Calculated properties

## GeCS₄ (I4̄), on the lattice of GeSiS4
PBEsol results
total (electronic + ionic) dielectric constant: 8.8

## Y2Ti2O5S2 (I4/mmm), at 8 GPa
PBEsol results
remark: doubtful
total (electronic + ionic) dielectric constant: 25.4

## Al₃PAs₂ (I4̄m2), +2.25% uniaxial strain along [100], other dimensions held
LDA results
total (electronic + ionic) dielectric constant: 11.4

## Na4B2O5 (C2/c), +1% biaxial strain in the (100) plane
PBE results
total (electronic + ionic) dielectric constant: 7.5

## NaLiNb₂O₄ (P3̄m1)
PBE results
total (electronic + ionic) dielectric constant: 13.5

## rock-salt LiCl, +3% biaxial strain in the (110) plane
r2SCAN results
total (electronic + ionic) dielectric constant: 17.3
experiment: unstrained LiCl (Fm-3m): static permittivity = 11.05 (298 K, at 2 MHz)

## GaAlN2 (Pmc21), -3% uniaxial strain along [010], other dimensions held
PBEsol results
total (electronic + ionic) dielectric constant: 9.1

## wurtzite ZnTe (P63mc)
PBE results
remark: doubtful
total (electronic + ionic) dielectric constant: 11.5
experiment: ZnTe (zincblende, F-43m): static permittivity = 10.4

## rhombohedral BiAlO₃ (R3c)
PBEsol results
total (electronic + ionic) dielectric constant: 52.8
experiment: static permittivity = 94.2 (rhombohedral, ceramic, 298 K)

## HfZrO4 (I-4m2)
PBEsol results
total (electronic + ionic) dielectric constant: 14.5
experiment: Hf0.5Zr0.5O2 (alloy, mixed orthorhombic/tetragonal): static permittivity = 61 (298 K, 10 nm ALD film, oxygen-deficient (0.1 s ozone dose), 1 kHz, zero bias, small-signal capacitance)

## rhombohedral BaTiO₃, +4.5% biaxial strain in the (0001) plane
PBEsol results
total (electronic + ionic) dielectric constant: 31.6
experiment: unstrained BaTiO3 (trigonal perovskite, R3m): static permittivity = 500 (173 to 203 K, approximate, below 100 MHz)

## Mg3HgO4 (Cmmm)
PBE results
remark: doubtful
total (electronic + ionic) dielectric constant: 23.7

## Ge₅SnN₈ (I4̄)
PBEsol results
total (electronic + ionic) dielectric constant: 14.0

## Ba2ZnWO6 (Fm-3m), -1.2% uniaxial strain along [110]
PBEsol results
total (electronic + ionic) dielectric constant: 30.4
experiment: unstrained Ba2ZnWO6 (Fm-3m): static permittivity = 28.1 (ceramic, at 8 GHz, sintered at 1340 C)

## rock-salt AgCl (Fm3̄m)
PBE results
total (electronic + ionic) dielectric constant: 15.2
experiment: static permittivity = 11.2 (298 K, at 1 MHz)

## antifluorite K₂S
LDA results
total (electronic + ionic) dielectric constant: 5.7

## β-Si₃N₄, -2.4% biaxial strain in the (10-10) plane, other dimensions held
PBEsol results
total (electronic + ionic) dielectric constant: 8.2
experiment: unstrained Si3N4 (P63/m): static permittivity = 7.9 (ceramic, hot-pressed, at 10 GHz)

## ZrGeO₄ (Cmmm)
PBEsol results
total (electronic + ionic) dielectric constant: 24.4

## CaCl2-type CaBr2 (Pnnm)
r2SCAN+D4 results
total (electronic + ionic) dielectric constant: 6.8

## Al₂AsSb (P4̄m2)
PBEsol results
remark: doubtful
total (electronic + ionic) dielectric constant: 13.2

## MgH₄O₂Cl₂ (C2/m)
PBE results
total (electronic + ionic) dielectric constant: 5.4

## LiH (Fm-3m), -2% biaxial strain in the (001) plane
PBEsol results
total (electronic + ionic) dielectric constant: 13.7
experiment: unstrained LiH (Fm-3m): static permittivity = 12.9 (298 K, 7Li isotope)

## AlSb (F4̄3m)
PBE+D3 results
total (electronic + ionic) dielectric constant: 13.2
experiment: static permittivity = 11 (300 K)

## GaAl4Sb5 (Imm2), +1.5% biaxial strain in the (100) plane, other dimensions held
PBEsol results
remark: doubtful
total (electronic + ionic) dielectric constant: 15.1

## K₂ClBr (R3̄m)
BLYP results
total (electronic + ionic) dielectric constant: 5.9

## zinc-blende ZnS
PBE results
total (electronic + ionic) dielectric constant: 9.3
experiment: static permittivity = 8.9 (300 K, oscillator fit to infrared reflectivity)

## HfSnO4 (Cmmm), +1.6% biaxial strain in the (100) plane
PBE results
total (electronic + ionic) dielectric constant: 20.0

## GeSiO₄ (P2), -1.5% uniaxial strain along [001], other dimensions held
r2SCAN results
total (electronic + ionic) dielectric constant: 5.2

## wurtzite GaN (P6₃mc), +2% biaxial strain in the (0001) plane, other dimensions held
PBE results
total (electronic + ionic) dielectric constant: 11.7
experiment: unstrained GaN (P63mc): static permittivity = 9 (300 K)

## elpasolite Cs₂LiYCl₆
PBE results
total (electronic + ionic) dielectric constant: 14.7

## HfSnSi₂O₈ (I4̄m2)
PBEsol results
total (electronic + ionic) dielectric constant: 11.8

## HfGeO₄ (P4̄2₁m), +2.4% biaxial strain in the (001) plane
PBEsol results
total (electronic + ionic) dielectric constant: 26.7